Simulation summary

Within DFT-PBEsol, TaVO4 (Cmmm) (on the lattice of TaWO4) is found to have a density of electronic states g(E) within roughly 0.2 eV on either side of the Fermi level of 0.546 states/eV per atom, a spin polarization near the Fermi level of 75.73 % and a largest atomic spin magnetic moment of 1.431 Bohr magnetons. Within DFT (r2SCAN), rock-salt RbI (Fm-3m) (at 4.5 GPa) is found to have a hole effective mass m$_h$* harmonically averaged over directions of 0.850 mₑ. FeCoPdNi (Pmmm) was studied in DFT-PBEsol (remark: doubtful), where its density of electronic states g(E) within roughly 0.2 eV on either side of the Fermi level equals 0.757 states/eV per atom. Within DFT-PBEsol, 3C-SiC (F-43m) is found to have a density of 3.221 g/cc, a mean distance to the closest neighbouring atom of 1.887 Å, a unit-cell parameter a of 4.357 Å and a minimum nearest-neighbour distance for Si of 1.887 Å. Experiment gives it a density of 3.217 g/cm³ (β, zincblende, x-ray) and a = 4.35 Å (β, cubic). Within SevenNet-l3i5 (machine-learned potential), Sr$_2$RhO$_4$ (#139) is found to have a mean atomic volume of 14 A^3/atom. Sr$_2$CaGa$_3$Sn$_3$H$_3$ (#146) was studied in DFT-PBEsol, where its E$_{form}$ equals -0.5 eV/atom. SnSiO$_4$ (#47) was studied in SCAN, where its calculated minimum direct band gap equals 2.033 eV. Within PET-MAD-S 1.6 (machine-learned potential), Ge$_2$N$_2$O (#36) (+1% biaxial strain in the (001) plane) is found to have a mean atomic volume of 14 A^3/atom. Experimentally, unstrained Ge2N2O (Cmc21) has a volume of 13.68 Å³/atom (diffraction). MnInAl (#69) (-2.4% biaxial strain in the (010) plane) was studied in DFT-PBE, where its magnetic moment equals 0.6 μB per atom. Within PBE+D3(BJ), LaInTe$_3$ (#156) is found to have a mean atomic volume of 37 A^3/atom. Pt (Fm-3m) was studied in DFT-PBE, where its unit-cell parameter a equals 3.968 Å, its density equals 20.75 g/cc and its mean distance to the closest neighbouring atom equals 2.806 Å. In experiments on Pt (Fm-3m), a = 3.931 Å (fcc, 293 K) and the density is 21450 kg/m³ (cubic, 293 K). WMoSSe3 (P3m1) (-1.5% biaxial strain in the (0001) plane) was studied in PET-MAD-S 1.6+D3(BJ) (machine-learned potential), where its strain energy E$_s$ equals 6.603 meV per atom and its average in-plane stress (tensile positive) equals -3.656 GPa. Within DFT-PBEsol, Ti$_2$TaNbO$_8$ (#6) (+2.4% biaxial strain in the (100) plane) is found to have a strain energy E$_s$ of 9.684 meV per atom and an average in-plane stress (tensile positive) of 6.064 GPa. AuCdGa$_4$ (#31) was studied in PBE+D4 (remark: doubtful: it includes the strain energy of another functional's geometry), where its E$_{form}$ equals 0.0 eV/atom. cubic perovskite LaAlO$_3$ (-0.8% uniaxial strain along [111]) was studied in SCAN, where its calculated minimum direct band gap equals 4.072 eV. When unstrained LaAlO3 (perovskite, R-3c) is measured, the band gap is 5.6 eV. Within DFT-PBEsol, BaHf$_2$O$_5$ (#12) (+2.25% uniaxial strain along [010], other dimensions held) is found to have a strain energy E$_s$ of 6.574 meV per atom and a uniaxial stress (+ tensile, − compressive) of 6.537 GPa.